Relaxed structures from a DFT study of C on F's site in CaF2 (Fm-3m)

They can include metastable forms and reference structures, such as a clean host or a free molecule. Learned potentials proposed many of the starting structures, and made any amorphous part.

A periodic cell (CCa39F77, charge +4, atomic moments summing to 0.7 μB), relaxed in r2SCAN:
117
Lattice="-8.1575 5.4383 8.1575 -8.1575 -8.1575 5.4383 8.1575 5.4383 8.1575" pbc="T T T"
F -1.121 -1.133 1.335
Ca -2.75 -0.082 2.802
F 1.502 1.498 2.758
F -1.11 1.403 3.848
F -4.02 -4.029 4.013
F -4.068 -1.393 4.081
F -1.365 -1.368 4.105
F -3.991 1.337 4.069
Ca -5.293 -5.312 5.269
Ca -5.432 -0.087 5.413
Ca -2.715 -2.744 5.474
Ca -0.076 -0.085 5.496
Ca -2.736 2.732 5.459
Ca 2.845 2.856 5.583
F 1.367 1.381 6.483
F -8.204 -6.672 6.655
F -4.019 1.28 6.731
F -1.35 1.347 6.711
F -6.822 -4.328 6.795
F -4.089 -4.109 6.784
F -6.804 -1.498 6.795
F -4.075 -1.402 6.797
F -1.356 -1.396 6.822
F -6.755 1.241 6.776
F -4.072 4.054 6.798
F -1.347 4.08 6.806
F 1.396 4.137 6.831
C -6.911 -6.927 6.905
F -6.786 3.927 6.874
F 4.119 4.155 6.866
Ca -5.312 2.541 8.026
Ca -2.698 -0.047 8.145
Ca 0.01 2.735 8.107
Ca -5.415 -2.714 8.152
Ca -8.138 -0.019 8.159
Ca -8.358 -4.921 8.36
F 1.358 1.359 9.413
F -6.674 5.368 9.398
F -4.093 -4.086 9.505
F -4.111 -1.363 9.494
F -9.513 -1.293 9.514
F -6.797 -1.324 9.522
F -4.043 1.297 9.477
F -1.322 1.331 9.457
F -9.5 1.443 9.538
F -6.789 1.635 9.521
F -4.153 3.963 9.499
F -1.386 4.064 9.489
F 1.384 4.082 9.494
F 4.168 4.079 9.534
F -6.785 -4.101 9.614
F -1.358 -1.377 9.565
F -9.655 -3.877 9.661
Ca -2.796 -2.697 10.801
Ca 0.011 0.019 10.829
Ca -2.632 2.638 10.821
Ca 2.725 2.727 10.816
Ca 0.008 5.402 10.848
Ca -10.857 0.009 10.852
Ca -5.478 0.046 10.853
Ca -8.149 -2.605 10.987
Ca -8.234 2.672 10.975
Ca -4.924 5.225 11.094
F -6.757 4.321 12.035
F -12.228 -1.361 12.226
F -4.133 -1.316 12.188
F -1.348 1.318 12.203
F 1.386 1.331 12.175
F -4.136 1.399 12.164
F 1.375 4.029 12.211
F -1.317 4.051 12.218
F -1.402 6.744 12.225
F 1.397 6.733 12.211
F -1.464 -1.373 12.301
F -9.534 -1.33 12.271
F -6.794 -1.278 12.271
F -9.522 1.349 12.269
F -6.825 1.454 12.269
F -4.143 6.812 12.345
F -3.884 3.929 12.39
Ca -2.861 0.111 13.461
Ca 0.005 2.7 13.534
Ca 0.014 8.013 13.513
Ca -10.863 -2.73 13.562
Ca -5.403 -2.669 13.626
Ca -8.161 0.006 13.651
Ca -5.453 2.694 13.655
Ca -2.628 5.409 13.691
F -1.498 9.327 14.761
F -3.776 -1.361 14.943
F -1.464 1.274 14.929
F -4.114 1.366 14.941
F -6.821 4.079 14.924
F -12.454 -1.408 14.97
F -9.586 -1.381 14.972
F -6.733 -1.354 14.972
F -9.529 1.345 14.974
F -6.792 1.351 15.006
F -1.34 3.993 14.97
F -4.111 4.115 14.975
F -1.314 6.742 14.997
F -4.057 6.815 14.986
Ca -10.865 0.012 16.326
Ca -5.414 -0.016 16.341
Ca -2.817 2.796 16.326
Ca -5.454 5.436 16.303
Ca -2.735 8.103 16.326
Ca -8.151 2.682 16.355
F -9.52 1.332 17.653
F -6.796 1.32 17.742
F -4.096 1.346 17.674
F -6.798 4.059 17.747
F -4.111 4.092 17.689
F -4.085 6.783 17.654
Ca -5.406 2.694 19.03
F -6.82 4.016 20.608
Ca -8.366 2.479 21.24

A periodic cell (CCa20F39, charge +1, atomic moments summing to 1.2 μB), relaxed in r2SCAN with forces of up to 0.31 eV/Å left:
60
Lattice="-2.7192 5.4383 8.1575 8.1575 5.4383 2.7192 -8.1575 5.4383 -2.7192" pbc="T T T"
F -4.057 4.043 -1.334
Ca -2.656 2.717 0.015
Ca -5.381 5.43 0.04
Ca -2.776 8.152 -0.012
F -6.875 6.748 1.344
F -1.373 9.482 1.347
C 1.43 2.497 1.436
F 1.375 3.953 1.381
F -4.006 4.098 1.351
F -1.305 4.075 1.437
F 1.365 6.75 1.366
F -4.102 6.809 1.36
F -1.375 6.801 1.353
F 4.106 6.798 1.379
F -4.109 9.512 1.354
F 1.364 9.706 1.364
Ca -2.719 5.479 2.743
Ca 2.772 5.464 2.747
Ca -5.471 8.147 2.707
Ca 0.018 8.158 2.715
Ca -2.726 10.809 2.744
Ca -0.295 2.694 3.017
F 1.401 6.789 4.047
F 1.406 9.489 4.043
F 1.295 4.062 4.053
F -4.074 6.81 4.083
F -1.327 6.807 4.095
F 4.158 6.781 4.07
F -9.546 9.488 4.121
F -6.815 9.494 4.079
F -4.071 9.469 4.083
F -1.329 9.492 4.094
F -4.073 12.214 4.082
F -1.481 4.127 4.21
F 6.856 6.743 4.167
F -1.484 12.159 4.218
Ca 0.008 5.421 5.436
Ca 2.818 8.152 5.368
Ca -5.416 10.814 5.426
Ca -2.677 8.145 5.46
Ca -0.002 10.854 5.459
Ca -2.809 13.584 5.52
F 1.493 6.722 6.662
F 1.49 9.571 6.671
F -6.828 12.177 6.71
F -4.047 6.805 6.807
F -4.036 9.51 6.814
F 4.086 9.513 6.803
F -4.133 12.219 6.824
F -1.382 12.229 6.838
F 1.34 12.247 6.801
F -1.278 6.755 6.851
F -1.293 9.498 6.851
Ca 0.311 8.139 7.861
Ca -2.753 10.903 8.142
Ca 2.729 10.912 8.143
Ca -0.004 13.596 8.18
F 1.327 9.516 9.445
F 4.023 9.531 9.536
Ca 5.392 10.861 10.843

A periodic cell (CCa20F39, charge +3), relaxed in r2SCAN with forces of up to 0.15 eV/Å left:
60
Lattice="-2.7192 5.4383 8.1575 8.1575 5.4383 2.7192 -8.1575 5.4383 -2.7192" pbc="T T T"
C -6.612 6.775 -1.505
F -5.168 6.83 -1.375
F -4.169 4.164 -1.339
F -6.785 5.356 -1.322
Ca -2.631 2.693 -0.04
Ca -2.627 8.18 0.087
Ca -5.208 5.218 0.397
F 1.458 4.223 1.236
F -6.704 6.737 1.22
F -1.281 4.069 1.325
F -3.93 6.759 1.282
F -3.991 9.526 1.295
F 1.43 7.098 1.382
F -1.18 9.41 1.364
F -3.879 3.931 1.492
F -1.291 6.742 1.458
Ca -5.381 8.156 2.607
Ca 0.006 2.789 2.705
Ca 2.792 5.485 2.678
Ca -2.673 10.894 2.664
Ca -2.601 5.387 2.798
Ca -0.051 8 2.884
F -4.021 6.823 3.943
F 1.432 4.048 3.997
F 6.901 6.743 3.973
F 4.153 6.78 4.016
F 1.395 9.372 3.976
F -6.733 9.477 4.042
F -4.086 9.546 3.961
F -1.353 9.527 4.002
F -1.33 12.272 3.99
F 1.416 6.704 4.137
F -4.057 12.181 4.08
F -1.285 4.065 4.153
F -9.505 9.596 4.206
F -1.327 6.769 4.417
Ca -2.808 8.287 5.296
Ca -5.402 10.797 5.344
Ca 0.002 10.935 5.285
Ca 0.137 5.322 5.436
Ca 2.808 8.054 5.443
Ca -2.708 13.541 5.385
F -3.939 6.802 6.642
F -1.364 9.507 6.644
F 1.51 9.664 6.556
F -4.098 9.516 6.745
F 1.38 12.249 6.667
F 4.147 9.492 6.791
F -4.309 12.178 6.824
F -1.379 12.227 6.763
F 1.294 6.869 6.921
F -1.263 6.808 7.917
Ca 0.195 8.647 7.941
Ca 2.803 10.937 8.01
Ca 0.117 13.53 8.046
Ca -2.749 10.909 8.117
F 4.013 9.385 9.387
F 1.471 12.241 9.426
F 1.488 9.507 9.484
Ca 5.107 10.707 10.673

A periodic cell (CCa39F77, charge +3), relaxed in r2SCAN:
117
Lattice="-8.1575 5.4383 8.1575 -8.1575 -8.1575 5.4383 8.1575 5.4383 8.1575" pbc="T T T"
Ca -2.75 -0.001 2.727
F -3.99 -3.911 3.945
F 1.406 1.327 4.033
F -1.338 1.356 4.037
F -4.098 -1.333 4.066
F -1.366 -1.349 4.083
F -4.077 1.35 4.069
F -6.812 -6.814 5.245
Ca -5.288 -4.989 5.26
Ca -5.456 -0.023 5.413
Ca -2.705 2.686 5.397
Ca 2.698 2.756 5.439
Ca -2.673 -2.653 5.466
Ca -0.016 0.01 5.452
C -6.717 -6.874 6.699
F -6.754 -4.072 6.729
F -3.988 -4.136 6.804
F -4.096 -1.391 6.784
F -6.82 -1.35 6.792
F -1.343 -1.338 6.803
F -6.78 1.391 6.81
F -4.086 1.351 6.765
F -1.37 1.359 6.761
F 1.357 1.359 6.756
F -4.089 4.063 6.8
F -1.385 4.075 6.765
F 1.33 4.092 6.76
F 4.021 4.091 6.787
F -6.88 4.193 6.956
Ca 7.689 5.262 7.991
Ca -2.753 0.014 8.117
Ca -5.378 2.674 8.088
Ca -0.017 2.744 8.097
Ca -2.704 5.362 8.085
Ca -8.216 -5.369 8.194
Ca -5.472 -2.667 8.168
Ca -8.162 0.023 8.169
F 1.31 1.381 9.444
F -9.536 -4.059 9.524
F -6.816 -4.046 9.483
F -4.104 -4.048 9.497
F -9.527 -1.355 9.518
F -6.81 -1.258 9.522
F -4.127 -1.304 9.5
F -1.403 -1.313 9.469
F -4.107 1.414 9.505
F -1.433 1.427 9.456
F -6.825 1.664 9.544
F -9.48 3.961 9.532
F -1.428 4.094 9.495
F 1.314 4.104 9.479
F 4.098 4.086 9.476
F -9.552 1.317 9.557
F -4.237 4.209 9.6
F -6.868 5.29 9.585
Ca -0.14 0.134 10.742
Ca -2.814 -2.671 10.816
Ca 2.695 2.792 10.772
Ca -8.163 -2.688 10.867
Ca -10.887 -0.028 10.855
Ca -5.463 0.044 10.901
Ca -2.733 2.717 10.887
Ca -0.042 5.423 10.878
Ca -8.293 2.595 11.017
Ca -5.279 5.27 11.344
F -1.314 -1.342 12.128
F 1.33 1.298 12.111
F -9.579 -1.39 12.245
F -6.83 -1.345 12.241
F -4.073 -1.338 12.227
F -4.111 1.357 12.244
F -1.392 1.375 12.221
F -6.815 3.974 12.23
F 1.342 4.033 12.21
F -1.367 4.092 12.231
F -3.979 6.816 12.186
F 1.346 6.766 12.242
F -9.576 1.297 12.316
F -6.848 1.319 12.295
F -1.33 6.822 12.263
F -12.379 -1.297 12.375
F -3.979 3.963 12.431
Ca -5.473 -2.697 13.573
Ca -8.209 -0.031 13.643
Ca -2.752 0.022 13.598
Ca -0.033 2.737 13.586
Ca 0.014 8.123 13.601
Ca -5.454 2.627 13.704
Ca -2.648 5.43 13.677
F -1.55 9.396 14.843
F -4.103 -1.371 14.944
F -1.357 -1.41 14.891
F -1.358 1.349 14.945
F -4.107 6.774 14.908
F -13.428 -1.354 14.973
F -6.899 -1.372 14.968
F -9.839 -1.349 14.971
F -6.813 1.331 15.027
F -4.074 1.329 14.987
F -9.479 1.395 15.011
F -6.797 4.077 15.011
F -4.091 4.075 15.029
F -1.343 4.067 14.973
F -1.345 6.789 14.999
Ca -5.454 -0.044 16.326
Ca -2.721 2.719 16.323
Ca -5.46 5.43 16.328
Ca -2.81 8.074 16.306
Ca -10.769 0.127 16.442
Ca -8.138 2.742 16.368
F -4.078 1.334 17.68
F -9.477 1.429 17.731
F -4.101 4.043 17.738
F -4.13 6.761 17.652
F -6.775 1.345 17.752
F -6.82 4.085 17.969
Ca -5.372 2.635 19.009

A periodic cell (CCa20F39, atomic moments summing to 0.6 μB), relaxed in r2SCAN with forces of up to 0.49 eV/Å left:
60
Lattice="-2.7192 5.4383 8.1575 8.1575 5.4383 2.7192 -8.1575 5.4383 -2.7192" pbc="T T T"
F -4.098 4.101 -1.359
C -7.12 6.802 -1.367
F -4.154 6.807 -1.356
Ca -2.722 2.791 -0.048
Ca -0.023 5.439 0.007
Ca -5.534 5.465 -0.01
Ca -2.763 8.146 -0.01
F -0.591 1.382 1.341
F -4.12 4.084 1.331
F -1.386 6.809 1.327
F 1.347 9.393 1.321
F -1.388 9.566 1.318
F -1.39 4.046 1.385
F 4.061 4.089 1.363
F 1.356 4.222 1.403
F -4.111 6.801 1.366
F 1.35 6.797 1.35
F 4.078 6.826 1.381
F -4.073 9.515 1.383
F -6.828 6.845 1.53
Ca -2.742 5.449 2.699
Ca 2.769 5.477 2.727
Ca -0.01 8.165 2.69
Ca -5.426 8.156 2.771
Ca -2.716 10.821 2.763
Ca 0.067 2.913 2.908
F -1.34 6.817 4.011
F -9.457 9.416 3.988
F -1.388 12.258 4.003
F -1.409 4.167 4.126
F -4.076 6.783 4.107
F 1.435 6.844 4.062
F 4.319 6.808 4.083
F -6.793 9.521 4.097
F -4.078 9.519 4.099
F -1.372 9.507 4.095
F 1.319 9.535 4.074
F -4.116 12.211 4.053
F 1.444 4.177 4.161
Ca 0.032 5.478 5.428
Ca -2.738 8.141 5.444
Ca 2.72 8.182 5.435
Ca -5.484 10.894 5.439
Ca -2.74 13.548 5.383
Ca -0.022 10.872 5.453
F -1.383 6.761 6.64
F 1.34 6.825 6.8
F -4.092 9.524 6.781
F -1.395 9.499 6.812
F 1.338 9.512 6.793
F 4.065 9.515 6.767
F -4.119 12.217 6.781
F -1.394 12.204 6.772
F -4.115 6.759 6.851
F 1.358 12.217 6.857
Ca -2.663 16.128 7.964
Ca 0.005 13.569 8.149
Ca -0.081 8.153 8.176
Ca 2.7 10.858 8.162
F 4.036 9.422 9.43

A periodic cell (CCa39F77, charge +2, atomic moments summing to 0.6 μB), relaxed in r2SCAN:
117
Lattice="-8.1575 5.4383 8.1575 -8.1575 -8.1575 5.4383 8.1575 5.4383 8.1575" pbc="T T T"
Ca -2.7 0.006 2.706
F 1.361 1.257 3.152
F -4.081 -4.086 4.073
F -4.045 -1.372 4.057
F -1.35 -1.366 4.074
F -4.02 1.348 4.062
F -1.227 1.391 4.055
Ca -5.414 -5.409 5.402
Ca -5.422 -0.045 5.404
Ca -2.706 2.708 5.428
Ca -2.747 -2.751 5.45
Ca -0.062 -0.09 5.473
Ca 2.804 2.825 5.52
F 1.375 1.351 6.521
F -4.03 1.303 6.748
F -6.854 -4.12 6.776
F -4.106 -4.125 6.802
F -6.802 -1.384 6.795
F -4.092 -1.404 6.788
F -1.368 -1.408 6.785
F -6.762 1.314 6.787
F -1.342 1.321 6.777
F -4.067 4.049 6.795
F -1.349 4.06 6.778
F 1.375 4.097 6.8
F 4.095 4.118 6.829
F -6.838 4.044 6.996
C -6.787 -6.977 7.117
Ca -5.336 2.596 8.045
Ca -8.404 -5.201 8.103
Ca -5.467 -2.739 8.14
Ca -2.711 -0.052 8.141
Ca 0.007 2.717 8.114
Ca -2.691 5.417 8.137
Ca -8.143 0.007 8.175
F 1.366 1.36 9.418
F -6.853 -4.195 9.521
F -4.101 -4.088 9.498
F -9.596 -3.998 9.529
F -4.119 -1.377 9.491
F -1.359 -1.38 9.488
F -9.525 -1.336 9.528
F -6.807 -1.341 9.517
F -4.055 1.296 9.487
F -1.332 1.33 9.477
F -6.782 1.596 9.531
F -4.129 3.946 9.515
F -1.381 4.046 9.501
F -9.377 4.076 9.493
F 1.364 4.067 9.501
F 4.135 4.09 9.517
F -9.503 1.358 9.562
F -6.857 5.172 9.68
Ca -2.77 -2.705 10.811
Ca 0.013 0.01 10.834
Ca 2.732 2.722 10.847
Ca -8.164 -2.696 10.895
Ca -10.89 -0.016 10.888
Ca -5.454 0.009 10.874
Ca -2.642 2.618 10.862
Ca 0.013 5.423 10.869
Ca -8.226 2.659 10.974
Ca -4.958 5.245 11.066
F -1.457 -1.313 12.136
F -9.529 -1.374 12.248
F -4.12 -1.351 12.214
F -6.815 -1.345 12.237
F -1.337 1.335 12.221
F 1.374 1.347 12.191
F -4.111 1.351 12.211
F -6.686 4.129 12.169
F -1.321 4.076 12.222
F 1.388 4.062 12.214
F 1.369 6.78 12.245
F -12.257 -1.38 12.274
F -9.537 1.337 12.272
F -6.822 1.371 12.265
F -1.374 6.78 12.257
F -3.886 3.936 12.378
F -4.099 6.794 12.355
Ca -0.248 -2.688 13.373
Ca -5.442 -2.695 13.617
Ca -8.162 -0.025 13.63
Ca -2.79 0.029 13.559
Ca -5.444 2.675 13.647
Ca 0.007 2.74 13.554
Ca 0.006 8.123 13.6
Ca -2.636 5.437 13.691
F -1.386 -1.312 14.893
F -1.471 1.46 14.892
F -6.819 4.066 14.949
F -1.431 9.492 14.879
F -12.19 -1.446 15.017
F -9.516 -1.386 14.97
F -6.793 -1.363 14.97
F -4.071 -1.351 14.957
F -9.528 1.341 14.966
F -6.808 1.343 14.999
F -4.112 1.364 14.973
F -4.1 4.106 14.981
F -1.335 4.093 14.986
F -4.056 6.823 14.996
F -1.321 6.81 15.008
Ca -10.849 0.003 16.321
Ca -5.44 -0.013 16.343
Ca -8.156 2.686 16.341
Ca -2.786 2.78 16.334
Ca -5.443 5.439 16.303
Ca -2.708 8.144 16.347
F -9.521 1.341 17.674
F -4.102 1.36 17.695
F -6.796 4.066 17.7
F -4.118 4.086 17.709
F -4.072 6.79 17.68
F -6.805 1.348 17.76
Ca -5.449 2.706 19.072
F -6.849 4.064 20.472

A periodic cell (CCa20F39, charge +1, atomic moments summing to 1.2 μB), relaxed in r2SCAN with forces of up to 0.11 eV/Å left:
60
Lattice="-2.7192 5.4383 8.1575 8.1575 5.4383 2.7192 -8.1575 5.4383 -2.7192" pbc="T T T"
F -4.04 6.723 -1.34
C -6.804 6.796 -0.955
Ca -2.69 2.646 -0.036
Ca -5.186 5.164 -0.019
Ca -0.028 5.478 -0.001
Ca -2.742 8.144 0.014
Ca -0.036 10.815 -0.003
F -6.858 6.748 0.514
F -1.465 4.198 1.315
F -4.004 3.971 1.409
F 1.294 4.118 1.372
F 4.061 4.06 1.379
F -4.228 6.758 1.386
F -1.415 6.842 1.402
F 1.341 6.804 1.36
F -4.078 9.52 1.365
F -1.353 9.53 1.373
F 1.424 9.471 1.356
Ca -0.265 3 2.717
Ca 2.695 5.437 2.715
Ca 0.008 8.162 2.73
Ca -2.693 10.903 2.717
Ca -2.785 5.519 2.757
Ca -5.374 8.257 2.77
F 4.072 6.765 4.046
F 1.3 3.996 4.108
F -1.466 4.201 4.14
F -4.1 6.848 4.113
F -1.356 6.835 4.138
F 1.352 6.789 4.097
F 6.788 6.851 4.093
F -9.524 9.503 4.089
F -6.782 9.537 4.088
F -4.034 9.547 4.089
F -1.353 9.532 4.081
F 1.408 9.583 4.101
F -4.035 12.247 4.073
F -1.273 12.311 4.105
Ca -5.387 10.879 5.434
Ca -0.004 5.47 5.499
Ca 2.727 8.13 5.459
Ca -2.71 8.156 5.482
Ca -0.071 10.808 5.464
Ca -2.744 13.603 5.465
F 1.354 12.24 6.546
F -6.698 9.397 6.731
F -4.068 6.752 6.796
F 1.378 6.811 6.827
F -4.053 9.504 6.807
F -1.356 9.504 6.829
F 1.341 9.518 6.807
F 4.045 9.53 6.803
F -4.081 12.247 6.809
F -1.37 12.213 6.793
F -1.354 6.792 6.933
Ca 2.709 10.867 8.134
Ca 0.001 13.552 8.098
Ca 0.037 8.184 8.181
F 1.342 12.19 9.437
F 4.043 9.5 9.524

A periodic cell (CCa20F39, charge +5), relaxed in HSE06:
60
Lattice="-2.7192 5.4383 8.1575 8.1575 5.4383 2.7192 -8.1575 5.4383 -2.7192" pbc="T T T"
Ca -2.623 2.41 0.04
Ca -0.389 5.267 -0.039
Ca -2.768 7.999 0.127
Ca -0.159 10.357 0.109
Ca -5.406 4.917 0.169
F 2.008 2.704 0.669
F -6.854 6.421 1.04
F -4.147 6.506 1.157
F -3.97 3.775 1.4
F -1.272 3.763 1.374
F 1.327 9.093 1.442
F 4.091 4.117 1.512
F -1.422 6.573 1.465
F -4.072 9.237 1.511
F -1.407 9.191 1.472
F 1.221 5.46 1.597
Ca -2.719 5.179 2.748
Ca -5.442 7.83 2.655
Ca -0.041 7.784 2.821
Ca -2.688 10.59 2.814
Ca -0.19 2.439 2.853
Ca 2.862 5.261 3.124
F 1.364 3.697 3.935
F -4.121 6.548 4.02
F -6.74 9.511 3.961
F -1.443 3.744 4.105
F 7.028 6.456 4.141
F 1.408 9.103 4.117
F -4.038 9.194 4.077
F -1.315 9.185 4.073
F -9.508 9.578 4.078
F -4.218 11.974 4.128
F 4.277 6.591 4.174
F -1.375 6.495 4.269
F -1.44 11.951 4.254
F 1.445 6.517 4.405
Ca -0.009 5.003 5.202
Ca 0.062 10.54 5.171
Ca -2.727 7.969 5.391
Ca -5.263 10.465 5.386
Ca 2.855 8.002 5.508
Ca -2.783 13.304 5.536
F -7.007 12.539 5.735
F -8.819 11.461 6.102
F 1.121 12.051 6.707
F -3.818 6.485 6.843
F -4.115 9.156 6.79
F 1.422 9.421 6.826
F -6.778 9.535 6.76
F -1.469 9.634 6.755
F -4.439 11.978 6.83
F 4.147 9.262 6.87
F -4.102 14.606 6.868
F -0.399 7.079 6.971
F -1.536 12.252 7.333
Ca 0.08 13.719 8.062
Ca -0.002 10.547 8.162
Ca 3.009 10.62 8.204
C -0.142 7.114 8.256
F 1.175 12.145 9.44

A periodic cell (CCa20F39, charge +4, net moment 1 μB), relaxed in HSE06 with forces of up to 0.14 eV/Å left:
60
Lattice="-2.7192 5.4383 8.1575 8.1575 5.4383 2.7192 -8.1575 5.4383 -2.7192" pbc="T T T"
F -4.264 3.944 -1.359
F -6.754 5.411 -1.439
F -4.308 6.753 -1.276
C -6.997 6.679 -1.211
Ca -2.817 2.708 -0.12
Ca -0.069 5.445 0.033
F -6.713 6.971 0.043
Ca -2.806 8.099 0.018
Ca -5.019 5.217 0.239
F -0.093 1.524 1.246
F 4.031 4.072 1.348
F 1.309 6.965 1.333
F -1.176 9.673 1.337
F 1.312 4.006 1.445
F -1.449 4.065 1.407
F -4.028 9.474 1.39
F -3.964 3.899 1.497
F -4.215 6.779 1.522
F -1.468 6.817 1.471
Ca 2.768 5.442 2.727
Ca -0.082 8.051 2.83
Ca -2.739 10.748 2.8
Ca -2.782 5.504 2.893
Ca -5.33 8.281 2.875
Ca -0.214 3.273 2.99
F 1.316 9.707 3.803
F -1.171 12.271 3.84
F 4.359 6.69 4.026
F 1.436 6.802 4.109
F -1.411 9.445 4.1
F -4.031 12.149 4.082
F 1.386 4.071 4.235
F -4.105 6.818 4.217
F -9.531 9.338 4.238
F -6.793 9.503 4.167
F -4.058 9.528 4.192
F -1.332 6.801 4.269
F -1.509 4.232 4.381
Ca -0.124 10.743 5.401
Ca -2.797 13.46 5.435
Ca 2.805 8.049 5.482
Ca -2.755 8.151 5.549
Ca -5.466 10.855 5.494
Ca 0.039 5.492 5.626
F 1.331 12.196 6.416
F 1.346 9.499 6.631
F -1.424 12.108 6.694
F 4.045 9.474 6.795
F -4.188 6.744 6.887
F 1.406 6.817 6.872
F -4.153 9.488 6.862
F -1.394 9.476 6.851
F -4.184 12.167 6.871
F -1.387 6.726 7.091
Ca 2.635 10.811 8.032
Ca 0.058 13.378 7.972
Ca 0.113 8.288 8.062
F 3.879 9.314 9.356
F 1.323 12.151 9.378
Ca 5.195 10.592 10.406

A periodic cell (CCa20F39, charge +3), relaxed in HSE06 with forces of up to 0.11 eV/Å left:
60
Lattice="-2.7192 5.4383 8.1575 8.1575 5.4383 2.7192 -8.1575 5.4383 -2.7192" pbc="T T T"
F -4.18 6.765 -1.378
C -7.126 6.883 -1.1
Ca -2.685 2.778 -0.119
Ca -5.282 5.206 -0.085
Ca -2.845 8.178 0.018
F -6.995 6.822 0.312
F -3.974 4.067 1.314
F 1.403 9.356 1.315
F 1.24 2.825 1.436
F -1.307 4.125 1.411
F 3.887 4.101 1.367
F 1.327 6.478 1.393
F -4.33 6.796 1.382
F -1.477 6.896 1.372
F -4.082 9.553 1.423
F -1.351 9.658 1.375
F -0.393 1.417 1.506
Ca -2.837 5.607 2.749
Ca 0.006 8.169 2.736
Ca 2.878 5.577 2.812
Ca -5.372 8.273 2.81
Ca -2.717 10.797 2.842
Ca -0.39 3.162 3.115
F 1.326 4.126 4.023
F -9.485 9.416 4.031
F -6.796 9.554 4.041
F 4.446 6.809 4.06
F -1.31 6.892 4.117
F 1.502 6.897 4.066
F -4.05 9.523 4.143
F 1.387 9.682 4.071
F -4.047 12.241 4.057
F -1.34 12.328 4.095
F -4.103 6.869 4.182
F -1.359 9.526 4.175
F -1.614 4.364 4.286
Ca 2.813 8.217 5.403
Ca -5.43 10.884 5.407
Ca 0.045 5.555 5.482
Ca -2.684 8.142 5.543
Ca -0.103 10.787 5.533
Ca -2.855 13.581 5.475
F 1.317 12.266 6.52
F 1.47 6.823 6.733
F -6.736 9.452 6.701
F -4.054 9.54 6.801
F 1.393 9.548 6.76
F 4.023 9.565 6.774
F -1.453 12.206 6.788
F -4.203 12.264 6.807
F -1.296 6.754 6.892
F -4.035 6.749 6.958
F -1.344 9.512 7.024
Ca 0.217 8.134 7.986
Ca -2.672 16.055 7.99
Ca 2.697 10.897 8.139
Ca -2.857 10.989 8.108
Ca 0.004 13.518 8.064
F 1.378 12.26 9.44
F 3.959 9.478 9.495

A periodic cell (CCa20F39, charge +2, net moment 1 μB), relaxed in HSE06 with forces of up to 0.20 eV/Å left:
60
Lattice="-2.7192 5.4383 8.1575 8.1575 5.4383 2.7192 -8.1575 5.4383 -2.7192" pbc="T T T"
F -4.156 6.746 -1.311
C -7.078 6.8 -1.119
Ca -2.728 2.728 -0.106
Ca -5.275 5.19 -0.043
Ca -0.041 5.464 0.016
Ca -2.788 8.137 0.019
F -6.96 6.793 0.314
F 1.397 9.445 1.308
F -1.365 9.622 1.338
F -4.058 3.996 1.35
F -1.465 4.077 1.368
F 4.054 4.066 1.389
F -4.306 6.751 1.422
F -1.456 6.835 1.4
F 1.333 6.794 1.357
F -4.08 9.504 1.409
F -0.351 1.375 1.467
F 1.307 4.145 1.451
Ca 2.772 5.473 2.722
Ca 0.005 8.166 2.722
Ca -2.83 5.533 2.76
Ca -5.363 8.261 2.835
Ca -2.733 10.807 2.798
Ca -0.183 3.233 2.912
F 4.378 6.753 4.033
F -9.473 9.401 4.004
F -1.304 12.358 3.997
F 1.461 6.83 4.085
F -1.318 6.872 4.13
F -4.043 9.527 4.149
F -1.368 9.529 4.106
F -6.778 9.55 4.122
F 1.368 9.63 4.086
F -4.072 12.214 4.055
F 1.361 4.082 4.2
F -1.509 4.297 4.194
F -4.101 6.831 4.189
Ca -2.771 13.541 5.409
Ca 0.039 5.534 5.526
Ca -2.704 8.122 5.524
Ca 2.728 8.17 5.462
Ca -0.095 10.786 5.486
Ca -5.438 10.897 5.452
F 1.327 12.248 6.511
F -6.748 9.432 6.742
F 1.377 6.85 6.838
F -4.066 9.499 6.818
F 1.32 9.531 6.817
F 4.028 9.524 6.773
F -4.132 12.218 6.82
F -1.414 12.166 6.763
F -1.361 6.734 6.902
F -1.377 9.475 6.859
F -4.084 6.706 6.957
Ca -2.691 16.031 7.956
Ca 2.695 10.838 8.143
Ca -0.006 13.522 8.077
Ca 0.009 8.183 8.19
F 1.349 12.212 9.408
F 4.031 9.418 9.455

A periodic cell (CCa20F39, charge +1, net moment 2 μB), relaxed in HSE06 with forces of up to 0.28 eV/Å left:
60
Lattice="-2.7192 5.4383 8.1575 8.1575 5.4383 2.7192 -8.1575 5.4383 -2.7192" pbc="T T T"
F -4.109 4.1 -1.353
C -7.177 6.806 -1.365
F -4.218 6.812 -1.348
Ca -2.757 2.796 -0.074
Ca -5.464 5.415 0.04
Ca -0.013 5.432 0.006
Ca -2.784 8.128 -0.004
F -0.465 1.417 1.294
F -4.096 4.077 1.34
F 1.351 6.795 1.338
F 1.342 9.477 1.292
F -1.395 9.612 1.3
F -1.387 4.008 1.409
F 1.359 4.134 1.428
F -4.108 6.783 1.386
F -1.38 6.812 1.354
F -6.826 6.881 1.411
F -4.093 9.496 1.38
Ca -2.74 5.464 2.73
Ca 2.777 5.479 2.718
Ca 0.007 8.17 2.698
Ca -5.439 8.156 2.77
Ca -2.779 10.773 2.788
Ca 0.024 3.002 2.974
F -1.399 12.287 3.918
F -9.484 9.399 3.981
F -1.4 4.188 4.147
F -4.071 6.789 4.129
F -1.321 6.84 4.069
F 4.352 6.791 4.07
F 1.456 6.851 4.061
F -6.808 9.533 4.11
F -4.094 9.487 4.125
F -1.373 9.524 4.082
F 1.341 9.544 4.061
F -4.121 12.187 4.059
F 1.416 4.203 4.177
Ca 2.74 8.177 5.433
Ca -0.012 10.886 5.412
Ca -2.765 13.519 5.37
Ca 0.037 5.516 5.47
Ca -2.716 8.136 5.471
Ca -5.489 10.882 5.451
F -1.403 12.188 6.731
F -1.379 6.738 6.779
F 1.354 6.848 6.809
F -4.087 9.501 6.807
F -1.37 9.501 6.808
F 1.352 9.537 6.768
F 4.071 9.506 6.764
F -4.141 12.196 6.801
F 1.345 12.229 6.804
F -4.112 6.724 6.895
Ca -2.717 16.032 7.894
Ca 0.003 8.224 8.127
Ca 2.693 10.871 8.138
Ca -0.004 13.564 8.133
F 4.025 9.399 9.418
F 1.351 9.536 9.509
F 1.354 12.266 9.508
